formula & symmetry & case & method & remark & result & experiment \\
\hline
ordered Sn$_{0.625}$Si$_{0.375}$ & No. 8 & - & r2SCAN meta-GGA & - & atomic volume 29.1 Å3/atom & - \\
Hf$_5$Al$_2$C$_3$ & No. 166 & - & PET-OMAD-S (machine-learned potential) & without LO-TO splitting & highest-frequency Γ mode without LO–TO splitting 606 cm-1 & - \\
WMo & R-3m & - & DFT (PBE) & - & crystallographic density D$_x$ 14.14 g/cm³; average nearest-neighbor distance 2.726 Å; a-axis lattice constant 3.003 Å; lattice parameter c 12.62 Å; minimum pair distance r$_{min}$ around W sites 2.726 Å & - \\
LuW$_6$Sn$_6$ & No. 191 & - & DFT (PBEsol) & - & atomic volume 19.2 Å3/atom & - \\
ZrTiO4 & Cmmm & -0.75% uniaxial strain along [001] & DFT (PBE) & - & atomic volume 11.8 Å3/atom & - \\
ordered Hf$_{0.5}$Zr$_{0.5}$SSe & No. 6 & +2.4% [010] uniaxial strain & r2SCAN+rVV10 & - & E(ε) − E(0) 5.162 meV/atom; uniaxial stress (tension positive) 2.885 GPa & - \\
FeCoPd2 & Fm-3m & - & DFT (PBEsol) & - & E$_f$ 0.15 eV per atom & - \\
PbSc$_2$TiO$_6$ & No. 155 & pressurized to 9 GPa & HSE06 hybrid DFT & - & calculated direct band gap 2.806 eV & - \\
Hf$_2$RhGa & No. 47 & - & WC & - & electronic DOS in a window of about ±0.2 eV centered on the Fermi energy 0.841 states/eV per atom; mean Fermi velocity ⟨v$_F$⟩ 3.881 10⁵ m/s & - \\
W$_2$MoTaS$_8$ & No. 187 & - & rev-vdW-DF2 & - & calculated energy gap 0.00 eV & - \\
Mg2CdZn5O8 & Cm & +1% biaxial strain in the (001) plane & r2SCAN meta-GGA & - & longest O–X distance (X = first-shell neighbor) 2.204 Å; (001) out-of-plane strain -1.181 % & - \\
DyCo4B (dysprosium cobalt boride) & P6/mmm, #191 & - & DFT (PBE) & - & E$_f$ -0.31 eV per atom & - \\
SbNbTe4 & Imma & - & DFT (PBEsol) & - & atomic volume 30.8 Å3/atom & - \\
YCoGa$_5$ & No. 123 & +3% (001) biaxial strain & DFT (PBE) & - & calculated energy gap 0.00 eV & unstrained YCoGa5 (P4/mmm): band gap = 0 eV (a metal, no gap) \\
PdNi2 & Immm & +2% biaxial strain in the (010) plane, other dimensions held & SevenNet-l3i5 (machine-learned potential) & - & E(ε) − E(0) 10.70 meV/atom; mean in-plane stress σ$_∥$ (positive = tensile) 6.489 GPa & - \\
NiTiF6 & Fm-3m & on the lattice of NiZrF6 & PBE+U & - & Hill shear modulus 26.91 GPa; Hill Young's modulus E$_H$ 67.58 GPa; second-order elastic constant C$_{11}$ 99.42 GPa; second-order elastic constant C$_{12}$ 19.40 GPa; second-order elastic constant C$_{44}$ 20.53 GPa; maximum local spin moment 1.848 μB & - \\